DFT results

Task: estimate the PBEsol result for a V_Fe (q = 0) center in CsCl-type CoFe (32-site supercell, μ_Fe at the Fe-rich limit) (remark: doubtful: it includes the strain energy of another functional's geometry).
Answer: defect formation enthalpy ΔHf 2.03 eV

Q: What does r2SCAN give for LaIn2Ga4 in Cmm2 (remark: doubtful: it includes the strain energy of another functional's geometry)?
A: The ΔEf is -0.35 eV/atom.

Q: What does LDA give for corundum-type diindium trioxide(0001) (film 9.6 angstroms in thickness)?
A: The γ_surf is 1.41 J m⁻².

Task: estimate the PBE result for a V_Sb (q = 0) center (site 1 of 5) in Ga2Al3Sb5 in R3m (30-atom host supercell) (remark: doubtful).
Answer: net magnetic moment of the simulation cell (spin only) 0.333 Bohr magnetons and maximum local spin moment 0.033 Bohr magnetons

Task: estimate the r2SCAN result for lithium iron dioxide(11-20) in R-3m (film 5.6 angstroms in thickness).
Answer: magnetization M 1.14 μ_B/atom

Q: What does PBEsol give for WC-type vanadium(III) nitride?
A: The V/N is 8.4 Å3/atom.
As measured, VN (Fm-3m) has a volume of 8.82 Å³/atom (293 K, diffraction).

Task: estimate the LDA result for Li2GaAlO4 in C2/m.
Answer: electron effective mass m* 0.46 m_e

Q: What does WC give for hexagonal close-packed lutecium(0001) (film 10.9 angstroms in thickness)?
A: The calculated E_gap is 0.00 eV.
Experiment gives bulk Lu (P63/mmc) a band gap of 0 eV (a metal, no gap).

Task: estimate the PBE result for CsRbCd2F6 in Fm-3m.
Answer: Hill-averaged shear modulus GH 23.51 GPa, Young's modulus (Voigt–Reuss–Hill average) 61.63 GPa, highest phonon frequency at q = 0 for the cell used in the calculation 450.6 1/cm, Hill-averaged Poisson ratio 0.311, speed of sound (longitudinal, polycrystalline) 4.152 km/s and isotropic aggregate VS 2.175 km/s

Task: estimate the optB88-vdW result for a Hf_Nb center in YNbB4 in Pmmm (1-in-4 replacement) (remark: doubtful: it includes the strain energy of another functional's geometry).
Answer: substitution energy -0.99 eV

Q: What does PET-OMat-S (machine-learned potential) give for a S_Se center in silver tin diselenide in R-3m (1-in-14 replacement)?
A: The substitution energy is 0.08 eV.

Task: estimate the RPBE result for chalcopyrite beryllium silicon nitride(110) (film 7.2 angstroms in thickness).
Answer: calculated min. direct gap 2.554 eV

Task: estimate the PBE+D3(BJ) result for a sheet of 4H-CdI2 in P63mc (3 layers).
Answer: electron affinity χ 4.00 eV

Task: estimate the vdW-DF-C09 result for a sheet of gallium monosulfide in R-3m (number of layers: 1).
Answer: electron affinity χ 3.50 eV

Q: What does SevenNet-0 (machine-learned potential) give for a V_Ge (q = 0) center (site 1 of 2) in MgZnGe2O6 in R3 (40-atom simulation cell, with respect to the elemental phases)?
A: The defect formation enthalpy ΔHf is 9.83 eV.

Task: estimate the r2SCAN result for GaAl4As5(100) in Imm2 (film 4.0 angstroms in thickness).
Answer: electron affinity χ 3.63 eV

Q: What does HSE06 give for CaBe2As2(11-20) in P-3m1 (film 11.4 angstroms in thickness)?
A: The calculated E_gap is 1.65 eV.

Task: estimate the PBE result for the (010) surface of Ga3AlSb4 in Cm (10.8 Å film).
Answer: valence band maximum below the vacuum level 4.57 eV

Task: estimate the PBE result for a Li_Si (q = 0) center in α-LiSiNO (32-atom host supercell).
Answer: mean outward relaxation of the nearest neighbours around the defect 0.185 Å and maximum host-atom displacement 0.322 Å

Task: estimate the PBE result for Sr2ZrTiO6(100) in I4/m (film 11.2 angstroms in thickness).
Answer: valence band maximum below the vacuum level 6.10 eV

Task: estimate the r2SCAN+SOC result for a Si_Al center in NaCl-type aluminium arsenide (1-in-16 replacement).
Answer: average DOS within approximately ±0.4 eV of the Fermi level 0.320 states/eV per atom

Q: What does PBE give for a V_Ga (q = 0) center (next to 1 Ga and 3 Se) in a sheet of Ga2TeSe (64-atom host supercell) (remark: doubtful)?
A: The electron work function is 5.48 eV.

Q: What does LDA give for Co4Al3Fe in Im-3m?
A: The maximum local spin moment is 2.541 Bohr magnetons and the excess enthalpy over a mechanical mixture of Pm-3m CoFe and Pm-3m CoAl is 11.54 meV per atom.

Q: What does LDA give for a sheet of alpha-GeSe in Pnma (2 layers)?
A: The valence band maximum below the vacuum level is 4.47 eV.
When GeSe (orthorhombic (GeS-type, Pnma)) is measured, the ionisation energy is 5.47 eV (photoemission).